Computed values

CrF6KRb2 (space group Fm-3m, no. 225); SevenNet-l3i5 (machine-learned potential); volume: 18 Å³ per atom [measured: volume = 17.14 Å³/atom (diffraction)]
Cu2IP (space group R-3m, no. 166); PBEsol; density of states within about 0.2 eV of the Fermi level: 0.532 states/eV per atom; mean Fermi velocity: 6.548 10⁵ m/s
Bi2Sb4Te9, sheet, +2% biaxial strain in its plane; rSCAN; hole mass (harmonic mean over directions): 0.912 m_e
PtS4Sn (space group P-3m1, no. 164); PBE+D3(BJ); hole mass (harmonic mean over directions): 1.398 m_e
GePt2Si (space group Pmc2_1, no. 26), biaxial ε_∥ = -2%, (001) plane; PBEsol; volume: 15 Å³ per atom
Pb2HfTiO6 (space group Imm2); MACE-MPA-0 (machine-learned potential) (remark: without LO-TO splitting); top optical phonon: 766 cm⁻¹
AlInN4Sc2 (space group Cm, no. 8); HSE06; calculated smallest direct gap: 2.704 eV
Zr2SnPtSe8, sheet, +0.8% uniaxial strain along a shortest lattice vector; LDA; energy relative to the unstrained cell: 0.244 meV/atom; uniaxial stress, positive in tension: 0.343 N/m
AsLiMn2O6 (space group Cmm2, no. 35); r2SCAN; net moment: 0.6 μB per atom
InGaAl8As10 (space group Cm), -2% biaxial strain in the (100) plane; PET-OMat-S (machine-learned potential); volume: 23 Å³ per atom
EuPdPtAs2 (space group P4/nmm); PBE (remark: doubtful); density of states within about 0.2 eV of the Fermi level: 0.969 states/eV per atom; spin polarisation near the Fermi level: 53.62 %
MoO6W (space group P4/mmm, no. 123), biaxial ε_∥ = +1%, (001) plane; PBE; lowest optical phonon at the zone centre (negative if imaginary): -409.6 cm⁻¹
wurtzite AsIn; r2SCAN (remark: doubtful); density: 5.527 g/cm³ [measured: AsIn (cubic, F-43m): density = 5.667 g/cm³ (300 K)]
B2NP (space group R3m, no. 160), in the unit cell of B2NAs; LDA; calculated smallest direct gap: 1.136 eV
Ag2As2Ce (space group P-3m1, no. 164), biaxial ε_∥ = -0.5%, (10-10) plane; PET-OMat-S+D3(BJ) (machine-learned potential); volume: 21 Å³ per atom
ScInN2 (space group Pm), -3% uniaxial strain along [100]; PBEsol; lattice constant a: 5.433 Å; lattice constant b: 3.271 Å; lattice constant c: 7.910 Å; density: 6.656 g/cm³; mean distance to the nearest neighbour: 2.222 Å; shortest distance from N to its first shell of neighbours: 2.170 Å
ScSbO4 (space group P-4m2); PBE; energy of formation: -2.1 eV per atom
AlInN2 (space group P3m1, no. 156), external pressure of 5 GPa; TASK; calculated band gap: 2.0 eV [measured: Al0.5In0.5N (alloy, wurtzite, P63mc): optical gap = 2.56 eV (film, sputtered on sapphire, degenerate n-type 10^20-10^21 cm-3, Burstein-Moss shifted)]
MgZnO2 (space group P3m1); BLYP; volume: 13 Å³ per atom
Ge2MgO5Ti (space group P3m1, no. 156), external pressure of 0.5 GPa; r2SCAN+rVV10; volume: 14 Å³ per atom
Ge2Si (space group P3m1, no. 156); PBE; hole mass (harmonic mean over directions): 0.090 m_e
Ag2MgHgAs2S6 (space group P1); HSE06@PBE; calculated band gap: 2.4 eV
CdTe2Zn (space group P3m1, no. 156); MACE-MPA-0 (machine-learned potential); volume: 33 Å³ per atom
Fe3Mn (space group P2/m, no. 10), shear strain of +3.38% between the [001] and [010] directions; MEAM (force field); energy relative to the unstrained cell: 4.215 meV/atom; shear stress: 3.366 GPa
SmLaSb2Te2 (space group P4mm); PBE; density of states within about 0.2 eV of the Fermi level: 1.295 states/eV per atom; spin polarisation near the Fermi level: 81.90 %; largest spin moment on one atom: 5.468 μB
Cd5SSe2Te2 (space group R3m, no. 160), biaxial ε_∥ = -1.5%, (0001) plane; PBE; strain normal to the (0001) plane: 1.226 %
InN3Sc2 (space group P-3m1, no. 164); GW (G0W0@LDA); calculated band gap: 2.2 eV
Co2LiNaO3 (space group P2_12_12_1, no. 19); PBE+U; lattice constant a: 6.114 Å; lattice constant b: 6.145 Å; lattice constant c: 8.770 Å
Mo2NbTa (space group Fm-3m, no. 225); PET-MAD-S 1.6 (machine-learned potential); shear modulus (Hill average): 73.48 GPa; Young's modulus (Hill average): 191.2 GPa; elastic constant C11: 275.1 GPa; elastic constant C12: 102.8 GPa; elastic constant C44: 66.08 GPa; Poisson's ratio (Hill average): 0.301
Ge4SSe2Te (space group Pm, no. 6), shear strain of +2.25% between the [100] and [010] directions; rev-vdW-DF2; hole mass (harmonic mean over directions): 0.462 m_e; energy relative to the unstrained cell: 1.621 meV/atom; shear stress: 0.961 GPa
C2NbV (space group R-3m, no. 166); PBE; energy of formation: -0.5 eV per atom
Cu4OCl2 (space group I4/mmm), at 3 GPa; PBEsol; calculated band gap: 0.0 eV